Computed values

Calculations on PtHfSe2Te2 [P-3m1] with BEEF-vdW yield a density of states N(E) averaged over approximately EF ± 0.4 eV of 0.209 states/eV per atom. Calculations on Fe5Co6Si [Immm] with PET-OMat-S (machine-learned potential) yield a lowest zone-centre optic mode frequency (negative when imaginary) of 112.2 cm-1. Calculations on Al3RhNb2 [P63/mmc] with r²SCAN yield a volume per atom of 15.4 Å^3/atom. With SevenNet-l3i5 (machine-learned potential), we obtain for a La2OSe2(100) slab [Cmc21] (d_slab = 4.2 Å) a surface energy per unit area of 0.53 J m-2. With r²SCAN, we obtain for the (10-10) surface of Y3CBi [P63/mmc] (17.5 Å film) a density of states N(E) averaged over approximately EF ± 0.2 eV of 0.866 states/eV per atom. With GGA-PBEsol, we obtain for an AlBiTe3(010) slab [P21/m] (d_slab = 12.4 Å) an E_vac − E_CBM of 4.17 eV. With OFR2, we obtain for a substitutional La impurity at the Hf site (site 1 of 2) in TaZrHf2S8 [P2/m] (1 out of 4) a density of states N(E) averaged over approximately EF ± 0.4 eV of 0.388 states/eV per atom. Calculations on a neutral Cu vacancy (12-fold site) in Cu3Ag7 [R-3m] (40-atom supercell, Cu-rich conditions) with SOGGA (remark: doubtful: it includes the strain energy of another functional's geometry) yield an E_f of 1.20 eV. Calculations on a neutral Pt vacancy (site 5 of 5) in Pt14MoNb [P4/mmm] (vs. pure elements, 32 atoms/cell) with r²SCAN+SOC (remark: doubtful: it includes the strain energy of another functional's geometry) yield an E_f of 1.30 eV. Calculations on the (110) surface of Y2FeIrGa4 [Amm2] (8.9 Å film) with HSE (remark: not the ground state) yield a net magnetization of 0.35 μ_B/atom. With HISS, we obtain for a V2HfO6(110) slab [C2/m] (d_slab = 12.9 Å) an ionization energy of 7.77 eV. Calculations on a (001) film of MoIrAl (about 11 Å thick ({10-10} on the underlying hexagonal axes)) with r²SCAN yield a density of states N(E) averaged over approximately EF ± 0.2 eV of 0.490 states/eV per atom. Calculations on a hexagonal ZrO(10-11) slab (d_slab = 10.4 Å) with r²SCAN yield a ⟨dNN⟩ of 2.134 Å, a distance between the top and bottom atomic planes of the slab of 9.592 Å and a shortest interatomic contact of 2.030 Å. With SevenNet-l3i5 (machine-learned potential), we obtain for PtEuGe3 [I4mm] a volume per atom of 20.7 Å^3/atom. In the lab, PtEuGe3 (I4mm) shows a volume of 20.05 Å³/atom (293 K, diffraction). Calculations on a neutral O vacancy (site 2 of 4) in BaCaSn2O6 [Pmn21] (40-atom cell) with HISS yield a theoretical gap between the highest occupied and lowest unoccupied levels of 2.002 eV. With LDA, we obtain for VTiO3 [P21/m] a net magnetization of 0.00 μ_B/atom. With r²SCAN, we obtain for ScAsO4 [P21/c] an E_form of -2.40 eV/atom. Calculations on a GaY2Te(11-20) slab [R-3m] (d_slab = 10.1 Å) with HSE yield a theoretical bandgap energy of 0.00 eV. With PET-OMat-S (machine-learned potential), we obtain for ZnCu4Ni4 [I4/mmm] (remark: without LO-TO splitting) a highest phonon wavenumber at q = 0 (without LO–TO splitting) of 249 cm-1. With GGA-PBEsol, we obtain for the (11-20) surface of SrCaCu2As2 [P-3m1] (4.2 Å film) a surface energy per unit area of 1.02 J m-2. With GGA-PBEsol, we obtain for AlZn3Pt4Sr2 [P-4m2] an incompressibility of 105 GPa. With HSE, we obtain for a substitutional Pd impurity at the vanadium site in D022 Al3V [I4/mmm] (1 out of 9) a density of states N(E) averaged over approximately EF ± 0.4 eV of 0.136 states/eV per atom. With HSE12s, we obtain for the (11-20) surface of LaNiCuGa [R3m] (6.3 Å film) a theoretical bandgap energy of 0.00 eV. Calculations on In3Ag3Y3Sr2Ba [Imm2] with GGA-PBEsol yield a volume per atom of 27.6 Å^3/atom.